Simulation summary

We ran r2SCAN on BaAg₂MgV₂O₈ (P3̄) (remark: without LO-TO splitting) and found that its maximum zone-center phonon frequency (no LO-TO splitting) is 877 1/cm.

When HgHf(BO₃)₂ (R3̄) is calculated with r2SCAN, the calculated density is 7.34 g/cm3, the energy above the convex hull of competing phases is 19 meV per atom and the cohesive energy of the solid is 6.13 eV/atom.

We ran phonons alone in PBEsol, at 300 K on CaRh2P2 (I4/mmm) and found that its electron MFP at room temperature is 5.5 nm.

When RaAc₂Te₃S₃ (Pmmn) is calculated with r2SCAN+rVV10, the calculated density is 7.03 g/cm3, the energy above the convex hull of competing phases is -16 meV per atom, the cohesive energy of the solid is 4.80 eV/atom and the total DOS at the Fermi energy is 0.13 per eV per atom.

We ran r2SCAN+rVV10 on ordered In₀.₅Al₀.₅Se (R3m) and found that its calculated Kane energy at the minimum direct band gap is 2.85 eV and its calculated absorption onset offset E_onset − E_g is 0.48 eV.

We ran r2SCAN+rVV10 on PtZnSn (R-3m) and found that its volume per atom is 19.4 Å³/atom.

When Hf₂S (hafnium sulfide) (P6₃/mmc) is calculated with r2SCAN, the calculated density is 11.11 g/cm3, the cohesive energy of the solid is 6.40 eV/atom and the total DOS at the Fermi energy is 0.37 per eV per atom. In experiments on it, the density is 11 g/cm³ (x-ray).

When Pt₅CdSb (platinum cadmium antimonide) (P4/mmm) is calculated with linear response in PBEsol, the electron-phonon coupling constant λ is 0.24.

We ran a fit to the RPA's screening (on r2SCAN's bands) on Sr₂SnSeS₃ (Ama2) and found that its range-separation parameter is 1.22 Å⁻¹.

When KThSe4 (Cmmm) is calculated with r2SCAN+rVV10, for the best-conducting or the mean polarisation, the photon energy at which the interband ε_2 reaches 1 for the best-conducting or the mean polarization is 1.65 eV and the E_pl of the lowest plasmon mode (best-conducting or average polarization) is 13.71 eV.

When BaCdIn₂Pb intermetallic (I4mm) is calculated with r2SCAN, the calculated bandgap is 0.00 eV.

We ran DD-r2SCANH with spin-orbit coupling on BaCeF₆ (barium cerium fluoride) (R3̄) and found that its calculated bandgap is 7.60 eV.

When rock-salt CdTe (Fm3̄m) is calculated with rev-vdW-DF2, the volume per atom is 28.0 Å³/atom. When CdTe (F-43m) is measured, the volume is 34.01 Å³/atom (diffraction).

When Ra₃BaN₄H₄ (I4mm) is calculated with HSE06, the calculated bandgap is 2.06 eV.

We ran r2SCAN on TaSi2P4 (R3m) and found that its maximum on-site magnetic moment is 0.17 μ_B, its saturation magnetisation μ_0M_s is 0.03 T, its abs((N_↑ − N_↓)/(N_↑ + N_↓)) at E_F is 20 % and its FM stabilisation energy against the most favourable competing order is 5 meV per magnetic atom.

When NaCo(CO₃)₂ (P3̄1c) is calculated with HSE06, the calculated minimum direct energy gap is 4.28 eV.